trigonal InGaSSe in P3m1, +3% biaxial strain in the (0001) plane; HSE06@PBE; theoretical band gap Eg 0.7 eV
orthorhombic Mg₃Se₂S in Imm2; DFT (PBE); theoretical band gap Eg 2.6 eV
monoclinic ordered Sn₀.₅Ge₀.₅Te in Cm; HSE03 (remark: doubtful: the step to a band edge, which was taken from another method's bands, may not hold here); theoretical band gap Eg 0.4 eV
trigonal NbMoSe₃Te in P3m1, +2% biaxial strain in the (0001) plane, other dimensions held; r2SCAN+D3(BJ); theoretical band gap Eg 0.0 eV
cubic silver fluoride in Pm-3m, +2% biaxial strain in the (001) plane, other dimensions held; DFT (PBE); theoretical band gap Eg 0.0 eV; vs measured: unstrained AgF (phase not stated): band gap 2.8 eV (single crystal, indirect)
rhombohedral Li₇TaO₆ in R3, +3% uniaxial strain along [0001]; HSE06@PBE; theoretical band gap Eg 6.5 eV
zinc-blende Si₀.₅Ge₀.₅ in F-43m; hybrid DFT (HSE06); theoretical band gap Eg 1.1 eV; vs measured: Si0.5Ge0.5 (alloy, amorphous): optical gap 1.43 eV (film, hydrogenated a-Si,Ge:H, about 50 at.% Ge, magnetron sputtered, Tauc plot)
cubic LiLu₄AlSe₈ in F-43m; HSE06@PBE; theoretical band gap Eg 1.5 eV
rock-salt thallium iodide; LDA (VWN); theoretical band gap Eg 1.8 eV; vs measured: TlI (Cmcm): band gap 2.87 eV (single crystal, 2 K, polarised reflectance)
orthorhombic Sn₅C₃ in Pmm2; LAK; theoretical band gap Eg 0.0 eV
ScAlN2 in P3m1; DFT (PBE); theoretical band gap Eg 3.2 eV
monoclinic TaVO₅ in P2₁/m; HSEsol; theoretical band gap Eg 2.9 eV